First-principles data

NbWSe4 (Cm), nanosheet, number of layers: 1; r²SCAN+D3(BJ); DOS within ~0.2 eV of E_F 0.480 states/eV per atom
Ga4TeSe3 (P2/m), sheet, 2 layers; PBEsol+D3(BJ); calculated E_g 1.2 eV
TiW (Cmmm), (010) face, film 11.3 angstroms in thickness; GGA-PBEsol; DOS within ~0.2 eV of E_F 1.378 states/eV per atom
Al4B24CN27 (P1); r²SCAN+rVV10; calculated maximum gap around the Fermi energy 2.194 eV; calculated HOMO-LUMO gap 1.718 eV
Sc2BiSbSe4Te2 (Cm), nanosheet, number of layers: 1; PBE+D3(BJ) (remark: doubtful); electron affinity χ 3.2 eV
Hf2GeSiO8 (I-4), neutral Ge on the Hf site (site 2 of 2), 24-atom supercell, referenced to the pure elements; GGA-PBEsol (remark: doubtful); defect formation enthalpy ΔH_f 8.4 eV
ZnInAlO4 (Imma); GGA-PBE; mean atomic volume 12 Å³/atom
LaYO3 (P3m1), Zr-on-Y substitution, Zr doping level: 25%; HSE06@PBE; calculated maximum gap around the Fermi energy 4.029 eV; calculated HOMO-LUMO gap 0.809 eV; net spin magnetisation per cell 1 μB; maximum spin magnetic moment on a single atom 0.179 μB
Sn4SiGe3 (P3m1), neutral Li interstitial defect, 32 atoms/cell; GGA-PBEsol; DOS within ~0.4 eV of E_F 0.182 states/eV per atom
LaCd, (110) film, about 11 Å thick; DFT-LDA; DOS within ~0.2 eV of E_F 1.166 states/eV per atom
chalcopyrite LiGaTe2; PBE0@PBE; calculated maximum gap around the Fermi energy 3.120 eV; calculated HOMO-LUMO gap 3.120 eV; vs expt.: band gap 2.31 eV (chalcopyrite)
WMoSSe3 (Pmn21); rVV10; length of lattice vector a 3.318 angstrom; cell length b 5.745 angstrom; lattice parameter c 13.00 angstrom
MgCNi3 (Pm-3m), B substituting for C, 1 in 8; GGA-PBEsol; length of lattice vector a 3.780 angstrom; mean distance between the dopant and its 6 nearest neighbours 1.924 angstrom; lattice volume change on a per-atom basis 0.564 %
Zn2HfO4 (Fd-3m), Sc-on-Hf substitution, substituted fraction x = 1/4; GGA-PBE; length of lattice vector a 8.750 angstrom; mean distance between the dopant and its 4 nearest neighbours 2.007 angstrom; lattice volume change on a per-atom basis -0.729 %
Na4SnO3 (P1), neutral vacancy on the Na sublattice (site 4 of 4), 32 atoms/cell; DFT-LDA (remark: doubtful: the moment doesn't fit the electron count, so bands are partly filled on this k-mesh); calculated maximum gap around the Fermi energy 2.003 eV; calculated HOMO-LUMO gap 0.000 eV
ZrGeO4 (I-4m2), (100) surface, 5.8 Å film; GGA-PBEsol (remark: doubtful: it includes the strain energy of another functional's geometry); surface formation energy 0.8 J/m2
WMoN (I41md); GGA-PBEsol; mean atomic volume 12 Å³/atom
AgCu2Al3O6 (C2/m); MACE-MPA-0 (machine-learned potential); E_f -2.2 eV atom⁻¹
rutile HfO2 (P42/mnm); r2SCAN meta-GGA; mean atomic volume 12 Å³/atom; vs expt.: HfO2 (P21/c): volume 11.53 Å³/atom (diffraction)
ZrNiSi2 (Pmn21), (010) face, film 11.3 angstroms in thickness; DFT-LDA; DOS within ~0.2 eV of E_F 0.473 states/eV per atom
ruthenarsenite (RuAs), (001) face, film 12.7 angstroms in thickness; r2SCAN meta-GGA; mean distance to the closest neighbouring atom 2.449 angstrom; slab thickness d between the centres of the outermost atoms 11.77 angstrom; minimum nearest-neighbour distance 2.413 angstrom
anatase IrO2 (I41/amd), (001) surface, 12.1 Å film; WC (remark: doubtful: it includes the strain energy of another functional's geometry); surface formation energy 1.4 J/m2
Ge3C (P2/m); GGA-PBE; DOS within ~0.4 eV of E_F 0.188 states/eV per atom
Mg3H4O5 (P-3m1), Sb-on-Mg substitution (site 1 of 2), substituted fraction x = 1/12; r²SCAN+D3(BJ); length of lattice vector a 3.134 angstrom; lattice parameter c 12.03 angstrom; lattice volume change on a per-atom basis 6.572 %